Calculated properties

RbAgCl$_2$ [P4/mmm]
functional: GGA-PBEsol
volume: 27.1 Å³ per atom

Al$_2$SbP [P-4m2]
functional: LDA
volume: 23.9 Å³ per atom

LaOCl [P4/nmm], at 3 GPa
functional: PBEsol+D3
volume: 18.1 Å³ per atom
experiment: LaOCl (P4/nmm) at ambient pressure: volume = 19.46 Å³/atom (diffraction)

NaNCO [R3m], biaxially strained by +1% in the (0001) plane
functional: GGA-PBEsol
volume: 14.5 Å³ per atom
experiment: unstrained NaNCO (R3m): volume = 13.93 Å³/atom (diffraction)

molybdenum [Im-3m], P = 5 GPa
functional: GGA-PBE
volume: 15.5 Å³ per atom
experiment: Mo (Im-3m) at ambient pressure: volume = 15.59 Å³/atom (diffraction)

diplatinum silicide [I4/mmm], P = 3 GPa
functional: RPBE
volume: 15.8 Å³ per atom
experiment: Pt2Si (I4/mmm) at ambient pressure: volume = 15.49 Å³/atom (diffraction)

hexagonal trinickel nitride
functional: PET-OMat-S (machine-learned potential)
volume: 9.8 Å³ per atom

wurtzite boron nitride, biaxially strained by -3.6% in the (10-10) plane
functional: GGA-PBEsol
volume: 5.5 Å³ per atom
experiment: unstrained BN (F-43m): volume = 5.91 Å³/atom (diffraction)

YTi$_3$N$_4$ [Pm-3m]
functional: GGA-PBE
volume: 10.9 Å³ per atom

zincblende gallium monoarsenide [F-43m]
functional: GGA-PBE
volume: 23.7 Å³ per atom
experiment: volume = 22.59 Å³/atom (diffraction)

Ta$_2$RuCu [I4/mmm]
functional: r²SCAN
volume: 15.2 Å³ per atom

GaAl$_2$InN$_4$ [I-42m]
functional: PET-MAD-S 1.6 (machine-learned potential)
volume: 11.8 Å³ per atom